Simulation summary

formula & symmetry & case & functional & remark & result & measured \\
\hline
CrB2 & P63/mmc & double counting: fixed, bands: r2scan, kelvin: 600 & r2SCAN+DMFT at 600 K with a fixed double counting & - & minimum of the magnetic-ion character at the VBM and at the CBM (DMFT, 0 if gapless or if the gap is set by a wide band) 0.00 % & - \\
La₃ScO₆ & R3̄, No. 148 & - & HSE06 & - & calculated band gap 5.64 eV & - \\
TiNb₃Se₆ & P6₃22, No. 182 & - & r2SCAN+rVV10 & the magnetic order is undecided & magnetization M 0.10 μB per atom & - \\
potassium aurate & Pmmm, No. 47 & - & r²SCAN & - & magnetization M 0.00 μB per atom & - \\
Mg₆HgO₈ & Fm3̄m, No. 225 & - & r²SCAN & - & mean atomic volume 10.4 Å³ per atom & - \\
Rh₂ZrO₅ & C2/c, No. 15 & - & r²SCAN & - & magnetization M 0.00 μB per atom & - \\
Ca2TeBr2 & P-3m1 & - & r2SCAN+rVV10 & - & B0 22 GPa & - \\
Sr₂Nb₅O₉ & P4/mmm, No. 123 & - & r²SCAN & - & mean atomic volume 13.0 Å³ per atom & volume = 12.90 Å³/atom (293 K, diffraction) \\